GGA-PBEsol gives a two-dimensional structure of CrCl3 (in-plane ε_xx = ε_yy = +3%) a largest atomic spin magnetic moment of 2.856 μ_B, an energy relative to the unstrained structure of 9.282 meV/atom and an average in-plane stress (tensile positive) of 1.345 N/m.
PBEsol+U gives CoCdF4 [Cmmm] (FM) a largest atomic spin magnetic moment of 2.806 μ_B.
DFT-LDA predicts that a two-dimensional structure of CoFeO4 (in-plane ε_xx = ε_yy = +1%) has a largest atomic spin magnetic moment of 1.702 μ_B and an average in-plane stress (tensile positive) of 1.008 N/m.
r²SCAN predicts that VTiHf2O8 [Cm] has a largest atomic spin magnetic moment of 0.745 μ_B.
r²SCAN gives V2Cr2Cs2O9 [P1] a largest atomic spin magnetic moment of 2.890 μ_B.
GGA-PBE predicts that GaCo2MnC [P4/mmm] has a largest atomic spin magnetic moment of 1.530 μ_B.
GGA-PBE gives Ga6CrLa4Ge6 [Im-3m] a largest atomic spin magnetic moment of 2.150 μ_B.
GGA-PBE predicts that CdMn3Te4 [R3m] (+0.8% biaxial strain in the (0001) plane) has a largest atomic spin magnetic moment of 4.368 μ_B, an energy relative to the unstrained structure of 0.813 meV/atom and a mean in-plane stress σ_∥ (positive = tensile) of 0.506 GPa.
PBE+U gives Cd3FeCoO6 [R-3c] a largest atomic spin magnetic moment of 4.250 μ_B.
GGA-PBE predicts that RuScSr2O6 [R-3] has a largest atomic spin magnetic moment of 1.906 μ_B. As measured, RuScSr2O6 (P21/c) has an ordered moment of 1.97 μB (for Ru, 3 K, neutron powder diffraction).
HSE03 gives ZnMn2S3 [C2/m] (Immm configuration) (remark: not the ground state) a largest atomic spin magnetic moment of 4.464 μ_B.
r²SCAN predicts that Mn2CaB2O6 [I4/mcm] has a largest atomic spin magnetic moment of 4.500 μ_B.
mBJ gives NiCO3 [R-3c] a largest atomic spin magnetic moment of 1.813 μ_B. As measured, NiCO3 (R-3c) has an ordered moment of 1.9 μB (for Ni, at 4.5 K, by neutron diffraction, on a powder).
GGA-PBEsol gives rutile MnF2 [P4_2/mnm] a largest atomic spin magnetic moment of 4.517 μ_B. Experiment gives it an ordered moment of 5 μB (rutile, for Mn).
GGA-PBE predicts that NiCoC2O6 [R-3] (-0.8% (10-10) biaxial strain) has a largest atomic spin magnetic moment of 2.564 μ_B, an energy relative to the unstrained structure of 0.943 meV/atom and a mean in-plane stress σ_∥ (positive = tensile) of -1.690 GPa.
SCAN gives SnCoCu2S4 [Fmm2] (+2% (001) biaxial strain, out-of-plane dimension fixed) a largest atomic spin magnetic moment of 2.254 μ_B.
r²SCAN predicts that Mn3CdSe4 [P3m1] (+2.4% (0001) biaxial strain, out-of-plane dimension fixed) has a largest atomic spin magnetic moment of 4.509 μ_B.
GGA-PBEsol predicts that Ti2NiCoO6 [R3] (uniaxial strain ε = +0.5% along [0001]) has a largest atomic spin magnetic moment of 2.499 μ_B, an energy relative to the unstrained structure of 0.106 meV/atom, a stress along the uniaxial loading direction (positive for tension) of 0.992 GPa, a D(E) averaged from about 0.2 eV below to about 0.2 eV above E_F of 0.696 states/eV per atom and a spin polarisation in the vicinity of the Fermi level of -100 %.
GGA-PBE predicts that Fe10Mn12VB6 [F-43m] has a largest atomic spin magnetic moment of 2.240 μ_B.
PBE+U predicts that CrV2Mg2O8 [Cmce] has a largest atomic spin magnetic moment of 3.570 μ_B.
r²SCAN predicts that CrAsPO7 [P21] has a largest atomic spin magnetic moment of 2.100 μ_B.
r²SCAN predicts that LiFeVO4 [Cmcm] has a largest atomic spin magnetic moment of 3.650 μ_B.
GGA-PBEsol predicts that CuPb2TeO6 [I4/m] (+2% (001) biaxial strain) has a largest atomic spin magnetic moment of 0.596 μ_B, an energy relative to the unstrained structure of 5.432 meV/atom and a mean in-plane stress σ_∥ (positive = tensile) of 3.145 GPa.
GGA-PBEsol predicts that Eu2ZrTiO6 [P4/mmm] has a largest atomic spin magnetic moment of 6.559 μ_B.
HSE predicts that cubic GaMo4Se8 has a largest atomic spin magnetic moment of 0.195 μ_B.
PBE+U predicts that Mo2CrRbO8 [P-3] has a largest atomic spin magnetic moment of 2.880 μ_B.
HSE03 predicts that Sr2CaRu3O9 [P4/mmm] has a largest atomic spin magnetic moment of 1.172 μ_B.
GGA-PBE predicts that Fe5Co4Pd [P4/mmm] (-2% biaxial strain in the (001) plane) has a largest atomic spin magnetic moment of 2.860 μ_B, an energy relative to the unstrained structure of 4.925 meV/atom and a mean in-plane stress σ_∥ (positive = tensile) of -3.438 GPa.
PBE0 predicts that FeCu2SiTe4 [Fmm2] (+1.6% (001) biaxial strain) has a largest atomic spin magnetic moment of 3.415 μ_B.
r²SCAN predicts that Mn6VSbO12 [C2/m] has a largest atomic spin magnetic moment of 3.920 μ_B.
r²SCAN predicts that Mn9Ca2Sr2O17 [C2] has a largest atomic spin magnetic moment of 4.280 μ_B.
r²SCAN predicts that FeAgLiF4 [Pc] has a largest atomic spin magnetic moment of 3.690 μ_B.